Simulation summary

[HSE12] PbRb₂Se₂ (No. 72): computed E_g = 2.2 eV
[LDA] C40 chromium disilicide (No. 180), -1.5% (0001) biaxial strain: computed E_g = 0.4 eV [lab value: unstrained CrSi2 (hexagonal C40, P6222): band gap 0.4 eV (quoted from earlier experiments)]
[HSE06+D3] Sc₂H₂FBr₃ (No. 156), +2.25% [11-20]/[0001] shear strain: computed E_g = 4.0 eV
[GW (G0W0@r2SCAN)] Sb2Te3 (P-3m1), +3% uniaxial strain along [1-100], other dimensions held: computed E_g = 0.6 eV [lab value: unstrained Sb2Te3 (R-3m): band gap 0.3 eV (300 K)]
[evGW0@r2SCAN] Sn₄Ti₂SrBaO₁₂ (No. 107): computed E_g = 3.3 eV
[r2SCAN+rVV10] Zr2HfS2Se4 (P3m1), +1.5% biaxial strain in the (0001) plane (remark: doubtful: two programs disagree under rev-vdW-DF2): computed E_g = 0.8 eV
[PBEsol+D3(BJ)] Sr₂NaKCl₆ (No. 146), +2.25% strain along the [11-20] axis, no transverse cell relaxation: computed E_g = 5.3 eV
[GW (G0W0@r2SCAN)] dolomite MgCaC₂O₆, +1.6% [11-20] uniaxial strain: computed E_g = 8.7 eV